Formula & Symmetry & System & Method & Remark & Result & measured \\
\hline
tetragonal Mg$_5$RhAg & P4/mmm, #123 & - & r2SCAN & - & bulk modulus 60 GPa & - \\
rhombohedral Cu$_3$Se$_2$ & R32, #155 & - & SevenNet-l3i5 (machine-learned potential) & - & elastic stiffness coefficient c$_{44}$ 18.86 GPa; Poisson's ratio from the Hill-averaged bulk and shear moduli 0.355; longitudinal sound velocity v$_l$ (polycrystalline) 3.806 km s⁻¹; shear sound speed (polycrystalline) 1.806 km s⁻¹; Debye temperature (elastic) 235.3 K & - \\
orthorhombic MgZn$_3$S$_2$Se$_2$ & Pmm2, #25 & - & HSE12s & - & Debye temperature (elastic) 307.6 K & - \\
VMoO5 & P4/n & - & MACE-MPA-0 (machine-learned potential) & doubtful & volume per atom 15.1 Å3/atom & volume 13.30 Å³/atom (diffraction) \\
trigonal InGa$_5$P$_2$Sb$_4$ & P3m1, #156 & P = 2 GPa & r2SCAN & - & volume per atom 26.0 Å3/atom & - \\
trigonal Ba$_2$NiAg$_3$Si$_2$ & P3m1, #156 & at the lattice parameters of Ba$_2$NiCu$_3$Si$_2$ & optB86b-vdW & - & average DOS within approximately ±0.2 eV of the Fermi level 0.457 states/eV per atom & - \\
SrPtSi3 & I4mm & - & r2SCAN & - & ρ 6.581 g cm⁻³; average nearest-neighbour interatomic distance 2.594 angstrom; lattice constant a 4.324 angstrom; unit-cell parameter c 9.905 angstrom; average distance from the Si site to its first coordination shell 2.517 angstrom & a = 4.313 Å (X-ray powder diffraction) \\
trigonal Hf$_3$ZrS$_2$Se$_6$ & P3m1, #156 & - & rev-vdW-DF2 & - & volume per atom 24.2 Å3/atom & - \\
cubic Ca$_2$ZrPdO$_6$ & Fm$\bar{3}$m, #225 & - & HSE06 & - & theoretical bandgap 3.36 eV & - \\
monoclinic HfTaTeSSe$_2$ & Pm, #6 & +1.2% (001) biaxial strain & rVV10 & - & volume per atom 25.1 Å3/atom & - \\
magnesium chloride & - & nanosheet, +0.5% equibiaxial in-plane strain & HSE06 & - & theoretical bandgap 7.47 eV & - \\
tetragonal lead zirconate & P4mm, #99 & at the lattice parameters of PbSnO$_3$ & HSE06@PBE & - & theoretical smallest direct gap 3.517 eV & - \\
monoclinic tetracyanoethylene & P2$_1$/c, #14 & - & HSE03 & - & theoretical smallest direct gap 3.050 eV & - \\
monoclinic Pd$_3$Cu$_7$ & C2/m, #12 & +1.2% axial strain in the [001] direction & HSE06 & - & volume per atom 13.0 Å3/atom & - \\
AsS2 & P63/mmc & - & r2SCAN+D3(BJ) & - & volume per atom 19.0 Å3/atom & - \\
trigonal KMoOsO$_6$ & P312, #149 & - & r2SCAN & doubtful: two programs disagree under PBEsol & highest spin magnetic moment among all atomic sites 2.062 μ_B & - \\